We ran LDA on CaMn$_2$Sb$_2$ [P$\bar{3}$m1, No. 164] (remark: not the ground state) and found that its density of states within about 0.2 eV of the Fermi level is 1.264 states/eV per atom, its spin polarisation near the Fermi level is -53.91 % and its largest spin moment on one atom is 3.630 μB. Experiment gives it an ordered moment of 3.4 μB (for Mn, neutron diffraction).
We ran r2SCAN on Zr$_4$Pd$_5$In [P4/mmm, No. 123] (ε = +2% along [110], all other strain components zero) and found that its density of states within about 0.2 eV of the Fermi level is 0.894 states/eV per atom, its energy relative to the unstrained cell is 3.806 meV/atom and its uniaxial stress, positive in tension is 3.157 GPa.